* LaCuS2 in P-42_1m: DFT (r2SCAN) density 4.755 g/cc, mean nearest-neighbour (NN) spacing 2.536 angstrom, lattice parameter a 6.407 angstrom, unit-cell edge length c 4.535 angstrom, mean bond length between the La site and its 6 nearest neighbours 2.867 angstrom [observed: LaCuS2 (monoclinic, P21/c): density = 5.29 g/cm³ (single crystal, directly measured density)]
* Sr2AlSbO6 in I4/m: SCAN0 calculated electronic band gap 5.60 eV
* Pd2PtAl in P4/mmm: DFT-PBEsol compression modulus 208 GPa
* B11 TiAg, uniaxially strained by +2.4% along [110], zero transverse strain: DFT-PBEsol DOS near EF (about ±0.2 eV) 0.436 states/eV per atom, mean carrier speed at the Fermi energy 4.014 10⁵ m/s, strain energy 4.648 meV/atom, stress along the uniaxial loading direction (positive for tension) 3.616 GPa
* AcSCl in F-43m, +1% biaxial strain in the (111) plane, other dimensions held: hybrid DFT (HSE06) calculated direct gap Eg,dir 4.808 eV, strain energy 2.151 meV/atom, avg. in-plane stress (+ = tension) 1.229 GPa
* Sr5MgSe6 in C2/m: DFT (r2SCAN) average ε∞ 4.911, polarization-averaged long-wavelength refractive index 2.216
* SrAu2GeS2Se2 in C2: PET-OMat-S (machine-learned potential) (remark: without LO-TO splitting) highest-frequency Γ mode without LO–TO splitting 354 cm-1
* ordered AlP0.5Sb0.5 in P-4m2: B3LYP calculated direct gap Eg,dir 1.904 eV
* ordered Zr0.25Ti0.75C in Pm-3m: hybrid DFT (HSE06) atomic volume 10.8 Å³ per atom
* Pb3GeS4 in R-3m: hybrid DFT (HSE06) density 6.891 g/cc, mean nearest-neighbour (NN) spacing 2.894 angstrom, lattice parameter a 4.114 angstrom, unit-cell edge length c 40.57 angstrom, mean bond length between the Ge site and its 6 nearest neighbours 2.781 angstrom
* La2O in P6_3mc: MACE-MPA-0 (machine-learned potential) lowest zone-center optical phonon frequency (negative if imaginary) 14.85 cm-1
* Cd3NCl2I in Pm: DFT (LDA) (remark: doubtful) directionally averaged hole effective mass (harmonic mean) 0.379 mₑ
* Sn2Si3C4Ge in P3m1: DFT-PBEsol Debye temperature ΘD from the average sound velocity 531.3 K
* ZrTiTa2Mo6 in Amm2, -1.5% (001) biaxial strain: DFT-PBEsol DOS near EF (about ±0.2 eV) 0.815 states/eV per atom, strain energy 7.383 meV/atom, avg. in-plane stress (+ = tension) -5.093 GPa
* BaSbO3 in R-3, -1.5% (11-20) biaxial strain: rev-vdW-DF2 calculated electronic band gap 0.90 eV [observed: unstrained BaSbO3 (breathing-distorted cubic perovskite, Fm-3m): smallest direct gap = 2.54 eV (powder, 300 K, diffuse reflectance spectroscopy)]
* ZrPtSSe3 in P3m1: HSE06+D3(BJ) calculated direct gap Eg,dir 1.349 eV
* NbPt in P4/mmm: DFT (r2SCAN) lowest zone-center optical phonon frequency (negative if imaginary) 140.1 cm-1
* BaCu2Si in Pmmn: mBEEF atomic volume 21.0 Å³ per atom
* AsF4 in P1, at 3 gigapascals: evGW0@r2SCAN calculated electronic band gap 8.54 eV
* CaScLi2Ga2 in P-3m1: hybrid DFT (HSE06) compression modulus 41 GPa
* ZrSi2C3 in Imm2, -3.6% biaxial strain in the (100) plane: hybrid DFT (HSE06) calculated electronic band gap 0.84 eV
* MgTi2Cu3 in P4/mmm, constrained to the MgTi2Pd3 lattice: DFT (r2SCAN) mean nearest-neighbour (NN) spacing 2.733 angstrom, mean bond length between the Cu site and its 12 nearest neighbours 2.806 angstrom
* As4Se3 in Pnma: DD-RSH-CAM calculated electronic band gap 2.32 eV
* Al5NAs2PSb in Cm: DFT-PBEsol formation energy from the elements -0.43 eV atom⁻¹